Computed values

[HSE] Li3NbO4 (P2/c): calculated bandgap = 5.58 eV
[GGA-PBEsol] MnTaSc2 (#44): volume per atom = 17.9 Å³/atom
[mTASK] CsZnP (P-6m2), -1.6% uniaxial strain along [1-100]: m_e* = 0.38 m_e
[GAM] LaOH (#166): volume per atom = 16.2 Å³/atom
[GGA-PBEsol] CrNbHfN3 (#5): DOS within ~0.4 eV of E_F = 0.465 states/eV per atom, spin polarisation of the electronic states near the Fermi level = 9.17 %, maximum atom-resolved spin moment = 2.007 Bohr magnetons
[HSE] Pd5Pt6Si (#65), on the lattice of Pt6Ni5Si: DOS within ~0.4 eV of E_F = 0.712 states/eV per atom
[MACE-MPA-0+D3(BJ) (machine-learned potential)] alpha-CF4: volume per atom = 15.2 Å³/atom [experiment: volume = 13.32 Å³/atom (diffraction)]
[M06] C6H16O14 (#2), at 2 GPa: calculated bandgap = 7.65 eV
[r²SCAN] Cu2HgSiSeTe3 (Cm), +3% biaxial strain in the (100) plane: distance from mercury to the furthest atom in its first coordination sphere = 2.872 angstrom, (100) out-of-plane strain = -1.844 %
[r²SCAN] Cd5S4Se (R3m): hole effective mass (harmonic mean over directions) = 0.398 m_e
[SevenNet-l3i5 (machine-learned potential)] ZrHfSi2O8 (#6): formation enthalpy = -2.94 eV/atom
[GGA-PBEsol] Ir7Ge (#225): formation enthalpy = -0.01 eV/atom
[DFT-LDA] SnS2, atomically thin sheet, -2.4% biaxial strain in its plane: calculated bandgap = 1.38 eV
[GGA-PBEsol] PdTa3 (#223): Poisson's ratio ν_H in the Hill approximation = 0.314, aggregate compressional wave velocity V_P = 4.687 km/s, aggregate shear-wave velocity V_S = 2.441 km/s, Debye temperature derived from elastic moduli = 316.8 K
[HISS] BaPbO2 (P4/mmm): calculated E_g (direct) = 1.493 eV, hole effective mass (harmonic mean over directions) = 0.212 m_e, Voigt–Reuss–Hill shear modulus = 43.10 GPa, polycrystalline Young's modulus (Hill) = 111.9 GPa, elastic stiffness c11 = 143.2 GPa, elastic stiffness c12 = 71.60 GPa
[TPSS] Ag3Mg4 (#139): DOS within ~0.2 eV of E_F = 0.275 states/eV per atom